Simulation summary

We ran HSE on arsenopyrite-type AsFeTe and found that its E_form is 0.01 eV atom⁻¹.

When Al3BP3Sb (Amm2) is calculated with GGA-PBEsol, the E_form is -0.28 eV atom⁻¹.

When AgCuZr4 (I422, #97) is calculated with r²SCAN, the electronic DOS in a window of about ±0.2 eV centered on the Fermi energy is 1.265 states/eV per atom, the ħω_p (directional average) is 3.312 eV, the unscreened plasma energy in the basal plane is 3.345 eV, the c-axis Drude plasma frequency is 3.248 eV, the orientation-averaged ρλ product is 12.01 10⁻¹⁶ Ω m² and the product of resistivity and electron mean free path in the ab plane is 11.86 10⁻¹⁶ Ω m².

When In3Pd2Pt (P-3m1, #164) is calculated with SevenNet-0 (machine-learned potential), the minimum optical phonon frequency ω_min at the Γ point (imaginary modes negative) is 38.99 cm^-1.

When AgBaBiCa (F-43m, #216) is calculated with WC, the E_form is -0.61 eV atom⁻¹.

When CuHg2InS4 (Cm, #8) is calculated with r²SCAN, the G_H is 19.32 GPa, the Young's modulus (Voigt–Reuss–Hill average) is 52.44 GPa, the Poisson's ratio from the Hill-averaged bulk and shear moduli is 0.357, the polycrystalline longitudinal sound velocity is 3.729 km/s, the polycrystalline shear wave velocity is 1.759 km/s and the θ_D from the mean sound velocity is 205.7 K.

When antifluorite Mg2Sn (Fm-3m, #225) is calculated with PET-OMAD-S (machine-learned potential), the G_H is 21.90 GPa, the Young's modulus (Voigt–Reuss–Hill average) is 56.61 GPa, the C11 is 69.25 GPa, the C12 is 33.57 GPa, the C44 is 25.12 GPa and the maximum phonon frequency at Γ (simulation cell) is 259.7 cm^-1. Experimentally, it has a shear modulus of 34.2 GPa (Voigt average from measured stiffnesses), a C11 of 82.4 GPa, a C12 of 20.8 GPa (300 K) and a C44 of 36.6 GPa (sound velocities).

We ran DD-RSH-CAM on SrZnCdF6 (P312) and found that its calculated electronic band gap is 10.82 eV.

When Pb3SSe3Sn (Cm, #8) is calculated with vdW-DF3-opt1 (remark: doubtful: it includes the strain energy of another functional's geometry), the E_form is -0.57 eV atom⁻¹.

We ran HSE on BaCu2In (R3m, #160) and found that its minimum optical phonon frequency ω_min at the Γ point (imaginary modes negative) is 52.24 cm^-1.

We ran SevenNet-0 (machine-learned potential) on B2S3 (Cmc2_1, #36) (uniaxially strained by +0.5% along [100]) and found that its energy relative to the unstrained structure is 0.111 meV per atom and its uniaxial stress (tension positive) is 0.484 GPa.

We ran GGA-PBEsol on MgIr3 (Imm2) (at 6 GPa) (remark: without LO-TO splitting) and found that its highest-frequency Γ mode without LO–TO splitting is 361 cm^-1.